Computed values

At the r2SCAN level, tetragonal CoVTa [#125] shows a volume of 13.9 Å³/atom.

At the r2SCAN level, rhombohedral Sr4N2FCl [#166] shows a volume of 20.9 Å³/atom.

At the r2SCAN level, orthorhombic dilithium oxide (Li2O) [#62] (under uniaxial strain of +0.75% in the [001] direction) shows a volume of 7.6 Å³/atom. Measurements on unstrained Li2O (Fm-3m) find a volume of 8.23 Å³/atom (diffraction).

According to PET-OMat-S (machine-learned potential), monoclinic W5Te8 [#12] has a volume of 24.3 Å³/atom.